PdPtBi4 [P4/mmm] by PBEsol, harmonic → lowest zone-centre optic phonon wavenumber calculated with PBEsol (negative when imaginary) 54 1/cm, highest Γ-point phonon frequency without LO-TO splitting (PBEsol) 123 1/cm, lowest phonon frequency at cell-doubling q-points (PBEsol, negative if imaginary) 27 1/cm, PBEsol minimum phonon frequency ω_min (negative if imaginary, otherwise set to 0) 0 1/cm, PBEsol highest phonon frequency ω_max 126 1/cm, PBEsol mean phonon frequency ⟨ω⟩ 87 1/cm
HfTiRu2 [#123] by r2SCAN → heat of formation -0.82 eV atom⁻¹
SrTiN2 [#129] by r2SCAN → heat of formation -1.59 eV atom⁻¹
NiThS2 [#156] by r2SCAN → total (electronic + ionic) dielectric constant 21.5
SbTe2 [#164] by r2SCAN+rVV10 → atomic volume 31.7 Å3/atom
Mg2Zn3Si4As9 [#1], spin-restricted by r2SCAN → heat of formation -0.30 eV atom⁻¹
AcP (actinium phosphide) [#225] by r2SCAN+rVV10 → magnetization M 0.00 μB per atom
Rb2SnO2 [P21/m] by r2SCAN → heat of formation -1.49 eV atom⁻¹
TaWSe2S2 [P-6m2] by r2SCAN → heat of formation -0.91 eV atom⁻¹
B2 ruthenium aluminide by PBEsol → electron-phonon resistivity at 300 K 6.6 micro-ohm cm [measured: resistivity 14.3 μΩ cm (polycrystal, 300 K, van der Pauw)]
Cu2P2SeS [#9] by r2SCAN, of the electrons alone → index of refraction (n) 3.470, birefringence 0.312
LaCo2NiB2 [#65] by PBEsol, harmonic → lowest zone-centre optic phonon wavenumber calculated with PBEsol (negative when imaginary) 121 1/cm, highest Γ-point phonon frequency without LO-TO splitting (PBEsol) 560 1/cm, lowest phonon frequency at cell-doubling q-points (PBEsol, negative if imaginary) 42 1/cm, PBEsol minimum phonon frequency ω_min (negative if imaginary, otherwise set to 0) 0 1/cm, PBEsol highest phonon frequency ω_max 613 1/cm, PBEsol mean phonon frequency ⟨ω⟩ 278 1/cm
PbBiVO5 [C2/m] by HSE06 → theoretical band-gap energy 3.69 eV
SrMgAsH [P3m1], temperature: 600, doping: 20 by scattering in proportion to the density of states in r2SCAN with spin-orbit coupling → S (n-type, 10²⁰ cm⁻³, 600 K, τ ∝ 1/DOS) -174 uV/K, thermopower at p = 10²⁰ cm⁻³ and T = 600 K with a scattering rate proportional to the density of states 79 uV/K
GaRh3O6 [#146] by DD-r2SCANH with spin-orbit coupling → theoretical band-gap energy 2.37 eV
BaPtH4 [#15] by r2SCAN+rVV10 → theoretical band-gap energy 3.01 eV